First-principles data

HSE06 run on monoclinic Sr6S5Se (C2/m, No. 12), +1.5% biaxial strain parallel to (001) finished: calculated smallest direct gap = 3.797 eV, energy difference ΔE with respect to the unstrained lattice = 3.585 meV atom⁻¹, ⟨σ_∥⟩ (tension positive) = 1.343 GPa
r2SCAN+rVV10 run on tetragonal Ca4PbTe5 (I4/mmm, No. 139) finished: calculated smallest direct gap = 1.574 eV
N12 run on Cu2ZnGeS3Te (Cm), +1.5% shear strain between [001] and [010] finished: calculated smallest direct gap = 0.402 eV
rSCAN run on trigonal MgZn2O3 (P3m1, No. 156), +2% biaxial strain parallel to (0001) finished: calculated smallest direct gap = 1.755 eV; vs experiment: MgZn2O3 (alloy, P63mc): band gap 3.99 eV (film, optical transmission)
HISS run on tetragonal sodium aluminum dioxide (NaAlO2) (I-42d, No. 122), at the lattice parameters of NaGaO2 finished: calculated smallest direct gap = 6.607 eV
HSE06 run on cubic LiScNiSi (F-43m, No. 216), -1.2% biaxial strain parallel to (001) finished: calculated smallest direct gap = 1.369 eV, energy difference ΔE with respect to the unstrained lattice = 2.697 meV atom⁻¹, ⟨σ_∥⟩ (tension positive) = -2.798 GPa
B1WC run on cubic Rb2SCl6 (Fm-3m, No. 225), uniaxial strain ∥ [111]: +0.5% finished: calculated smallest direct gap = 3.268 eV
GLLB-SC run on tetragonal aurous chloride (AuCl) (I41/amd, No. 141) finished: calculated smallest direct gap = 3.154 eV
HSE06 run on rhombohedral Mg2CdZn2Se5 (R3m, No. 160), at the lattice parameters of Mg2CdZn2S5 finished: calculated smallest direct gap = 2.724 eV
HSE06+D3(BJ) run on monoclinic TiPt2S2Se4 (Cm, No. 8), at the lattice parameters of ZrPt2S2Se4 finished: calculated smallest direct gap = 1.221 eV
LMBJ run on orthorhombic indium monochloride (InCl) (Cmcm, No. 63), +0.75% biaxial strain parallel to (001) finished: calculated smallest direct gap = 1.763 eV
rVV10 run on InS (Fmm2) finished: calculated smallest direct gap = 0.403 eV; vs experiment: InS (orthorhombic, Pnnm): smallest direct gap 2.58 eV (single crystal, 10 K, optical absorption)
PBEsol run on rhombohedral Mg2Zn3S3Se2 (R3m, No. 160), at the lattice parameters of Cd2Zn3S3Se2 finished: calculated smallest direct gap = 1.408 eV
LC-ωPBE run on tetragonal TaNO (I41md, No. 109) finished: calculated smallest direct gap = 8.200 eV; vs experiment: TaNO (C2/m): smallest direct gap 2.59 eV (powder, optical)
HISS run on tetragonal NaBaAgGeSe4 (I-4, No. 82) finished: calculated smallest direct gap = 2.378 eV, directional harmonic mean hole mass ⟨1/m_h*⟩⁻¹ = 0.816 m_0
TPSSh run on monoclinic NaTlCdS2 (C2/m, No. 12) finished: calculated smallest direct gap = 1.781 eV
HISS run on chalcopyrite cadmium tin diphosphide, [110], [001] shear strain component = +4.5% finished: calculated smallest direct gap = 1.516 eV, energy difference ΔE with respect to the unstrained lattice = 7.729 meV atom⁻¹, shear stress = 2.197 GPa; vs experiment: CdSnP2 (chalcopyrite, I-42d): band gap 1.16 eV (300 K, direct, undoped)
evGW0@r2SCAN run on tetragonal LiCa2PSe (P4/mmm, No. 123), -4.5% biaxial strain parallel to (001) finished: calculated smallest direct gap = 2.834 eV
r2SCAN+D3(BJ)-ATM run on monoclinic GaAl2B2N5 (Cm, No. 8), [001], [010] shear strain component = +3.6% finished: calculated smallest direct gap = 3.607 eV
PBEsol run on chalcopyrite zinc silicon nitride, at p = 15 GPa finished: calculated smallest direct gap = 3.311 eV
TASK run on tetragonal Ba2Sc2O5 (P4/mmm, No. 123), at p = 9 GPa finished: calculated smallest direct gap = 3.074 eV
mBEEF run on monoclinic LaLuNb2O8 (Cm, No. 8), -1% biaxial strain parallel to (001) finished: calculated smallest direct gap = 3.524 eV
PBE0-1/3 run on tetragonal Zn5SeTe4 (I-4, No. 82) finished: calculated smallest direct gap = 3.351 eV
DD-PBE0+SOC run on TaBiV2O10 (Amm2), on the lattice of TaNbV2O10 finished: calculated smallest direct gap = 2.840 eV
r²SCAN run on Al3BN3P (P3m1) finished: calculated smallest direct gap = 1.880 eV
LDA run on ε-iron monosilicide, +3% biaxial strain parallel to (001) (remark: doubtful: the gap is so narrow that the bands may be crossed or inverted) finished: calculated smallest direct gap = 0.113 eV; vs experiment: unstrained FeSi (cubic FeSi (B20), P213): smallest direct gap 0.07 eV (single crystal, 7 K, spectroscopic ellipsometry)
TASK run on triclinic RbAsCl3F (P1, No. 1), -1.5% biaxial strain parallel to (001) finished: calculated smallest direct gap = 4.759 eV
HSE06 run on tetragonal Cu2CrS4 (P-42m, No. 111), +2% biaxial strain parallel to (001), zero out-of-plane strain finished: calculated smallest direct gap = 1.361 eV
N12 run on tetragonal K2GeCl6 (I4/m, No. 87), [100], [001] shear strain component = +3% finished: calculated smallest direct gap = 2.115 eV
HSE06 run on GaB3Sb2As2 (Cm) finished: calculated smallest direct gap = 0.682 eV
M08-SO run on tetragonal NaLiCdTiO4 (I-4, No. 82), -1.5% biaxial strain parallel to (001) finished: calculated smallest direct gap = 7.710 eV
r²SCAN run on tetragonal MgY2ZrN4 (I-42m, No. 121) finished: calculated smallest direct gap = 2.608 eV